How well do first-principles methods describe CsPb2Cl5 (I4/mcm)?

Lattice constant c. Calculations give 14.09 Å with LDA. Measurements give 14.698 Å (223 K, diffraction).

Volume. Calculations give 28.98 Å³/atom with PBEsol+D3, 32.83 Å³/atom with PET-OMat-S (machine-learned potential) and 27.53 Å³/atom with LDA. Experiment gives 30.19 Å³/atom (223 K, diffraction).

Lattice constant a. Calculations give 7.909 Å with LDA. In the lab it is 8.13 Å (powder XRD), 8.119 Å (tetragonal layered, single crystal, 300 K, single-crystal X-ray diffraction) and 8.107 Å (223 K, diffraction).